Simulation summary

Formula, Symmetry, Case, Method, Remark, Result, observed
Pt2IBr3, P1, "-3% biaxial strain in the (001) plane, other dimensions held", DD-RSH-CAM, -, calculated smallest valence-to-conduction band gap at the same k-point 2.863 eV, -
BeLiVO4, I-4, +0.75% biaxial strain in the (100) plane, MN15-L, -, calculated smallest valence-to-conduction band gap at the same k-point 4.604 eV, -
AlGa₃P₂Sb₂, "C2, #5", "(100) in-plane biaxial strain of -3%, no out-of-plane cell relaxation", CAM-B3LYP, -, calculated smallest valence-to-conduction band gap at the same k-point 4.496 eV, -
Al₂Se₂Te, "I4₁md, #109", "ε_[100] = -4.5%, uniaxial", WC, -, calculated smallest valence-to-conduction band gap at the same k-point 2.332 eV, -
CaLa₂O₆Sn, "R3̄, #148", constrained to the La₂PbSnO₆ lattice, HSEsol, -, calculated smallest valence-to-conduction band gap at the same k-point 5.258 eV, -
Cu₂Lu₂S₃Se₃Sr₂, "Cm, #8", -, HSE03+SOC, -, calculated smallest valence-to-conduction band gap at the same k-point 2.042 eV, -
AlAsInP, "R3m, #160", external pressure of 3 GPa, TPSSh, -, calculated smallest valence-to-conduction band gap at the same k-point 2.201 eV, -
Al4PAs2Sb, P-4m2, on the lattice of Ga4PAs2Sb, r2SCAN0, -, calculated smallest valence-to-conduction band gap at the same k-point 2.460 eV, -
Mg2SiO4, Fd-3m, +3% uniaxial strain along [111], GAM, -, calculated smallest valence-to-conduction band gap at the same k-point 4.630 eV, "unstrained Mg2SiO4 (forsterite, Pnma): band gap = 8.7 eV (300 K, normal-incidence specular reflectance)"
zinc monosulfide, "P3m1, #156", -1% equibiaxial strain in (101̄0), DD-r2SCANH, "doubtful: the k-mesh, or the interpolation on it, may be too coarse", calculated smallest valence-to-conduction band gap at the same k-point 3.866 eV, "unstrained ZnS (cubic, F-43m): band gap = 3.8 eV (single crystal)"
SSe₃TeZn₅, "Cm, #8", -1% equibiaxial strain in (001), vdW-DF3-opt1, -, calculated smallest valence-to-conduction band gap at the same k-point 0.816 eV, -
beta-tellurium(VI) oxide, -, +3% axial strain along [0001] at fixed cross-section, PBEsol+D3(BJ), -, calculated smallest valence-to-conduction band gap at the same k-point 1.197 eV, -
alpha-zinc diphosphide, "P4₃2₁2, #96", shear strain of +3% between the [001] and [100] directions, AM05+U, -, calculated smallest valence-to-conduction band gap at the same k-point 1.499 eV, unstrained ZnP2 (P43212): smallest direct gap = 2.46 eV (at an unstated temperature)
cubic aluminium nitride, "F4̄3m, #216", shear strain of +2.4% between the [001] and [110] directions, M08-SO, -, calculated smallest valence-to-conduction band gap at the same k-point 8.401 eV, "AlN (F-43m): smallest direct gap = 5.93 eV (film, spectroscopic ellipsometry)"
AsCdNaO₄, "I4̄, #82", constrained to the NaZnAsO₄ lattice, DFT (PBEsol), -, calculated smallest valence-to-conduction band gap at the same k-point 2.817 eV, -
InGaSTe2, Cc, "-1.5% biaxial strain in the (001) plane, other dimensions held", evGW@r2SCAN, -, calculated smallest valence-to-conduction band gap at the same k-point 2.526 eV, -
LuO₇Si₂Y, "C2, #5", -, HSE06 hybrid DFT, -, calculated smallest valence-to-conduction band gap at the same k-point 6.566 eV, -
AlCuHg₂Se₄, "I4̄, #82", constrained to the CuHg₂AlS₄ lattice, HSE06 hybrid DFT, -, calculated smallest valence-to-conduction band gap at the same k-point 1.300 eV, -
Mo₃S₈W, "P6̄m2, #187", shear strain of +2.25% between the [11̄00] and [0001] directions, HSE06+D3(BJ), -, calculated smallest valence-to-conduction band gap at the same k-point 2.111 eV; strain energy 0.755 meV atom⁻¹; τ 0.626 GPa, -
CdCsF₄Tl, "I4mm, #107", -, r2SCAN+D3(BJ), -, calculated smallest valence-to-conduction band gap at the same k-point 4.794 eV, -
GaNOZn, "Pmc2₁, #26", constrained to the ZnAlNO lattice, DFT (PBEsol), -, calculated smallest valence-to-conduction band gap at the same k-point 1.406 eV, -
Zn3HgS3Te, Pmm2, -, r2SCAN+SOC, -, calculated smallest valence-to-conduction band gap at the same k-point 0.622 eV, -
Ga₅InSSe₅, "Cm, #8", external pressure of 4 GPa, HSE06+D3(BJ), -, calculated smallest valence-to-conduction band gap at the same k-point 1.854 eV, -
SnPt3S8, P-3m1, -, r2SCAN+D3(BJ), -, calculated smallest valence-to-conduction band gap at the same k-point 1.260 eV, -
LaSc3O6, R3, -, r2SCAN+rVV10, -, calculated smallest valence-to-conduction band gap at the same k-point 4.895 eV, -
Bi₂GeTe₄, "R3̄m, #166", constrained to the SnBi₂Te₄ lattice, rVV10, -, calculated smallest valence-to-conduction band gap at the same k-point 0.533 eV, unstrained Bi2GeTe4 (R-3m): band gap = 0.2 eV (0 K)
Cs₃Po₂TaTe₂, "Fmm2, #42", -, r2SCAN+rVV10, -, calculated smallest valence-to-conduction band gap at the same k-point 1.696 eV, -
Al₂GaN₃, "I4/mmm, #139", -, HSE06 hybrid DFT, -, calculated smallest valence-to-conduction band gap at the same k-point 5.027 eV, "Al2GaN3 (alloy, P63mc): band gap = 4.87 eV (film, optical transmittance and reflectance)"
Al₃In₂P₅, "R3m, #160", constrained to the In₂Al₃As₅ lattice, r2SCAN meta-GGA, -, calculated smallest valence-to-conduction band gap at the same k-point 1.605 eV, -
Br₅CsMgRb₂, "Immm, #71", +1.5% equibiaxial strain in (100), r2SCAN+D3(BJ), -, calculated smallest valence-to-conduction band gap at the same k-point 4.548 eV, -
BeKP, "P6̄m2, #187", -, DFT (PBEsol), -, calculated smallest valence-to-conduction band gap at the same k-point 1.284 eV, -
rhombohedral barium metatitanate, -, +2.4% equibiaxial strain in (0001), r2SCANh, -, calculated smallest valence-to-conduction band gap at the same k-point 4.316 eV, "unstrained BaTiO3 (P4mm): smallest direct gap = 3.05 eV (298 K, optical absorption)"